With PET-MAD-S 1.6 (machine-learned potential), we obtain for cubic GaP in F4̄3m, #216 (lattice parameters set to GaAs values) (remark: without LO-TO splitting) a highest optical phonon frequency at Γ of 305 cm⁻¹. As measured, unstrained GaP (zinc blende, F-43m) has a highest zone-centre phonon of 367.3 cm⁻¹ (300 K, Raman scattering).